Q: What does PET-OMAD-S (machine-learned potential) give for orthorhombic WPO5 (Pnma) (-0.5% biaxial strain in the (001) plane)?
A: The volume is 14.1 Å³/atom.
Experiment gives unstrained WPO5 (Pna21) a volume of 13.67 Å³/atom (diffraction).

Task: estimate the PBEsol result for matlockite-type BaFCl (at 1.5 GPa).
Answer: volume 21.8 Å³/atom
Measurements on BaFCl (P4/nmm) at ambient pressure find a volume of 23.56 Å³/atom (diffraction).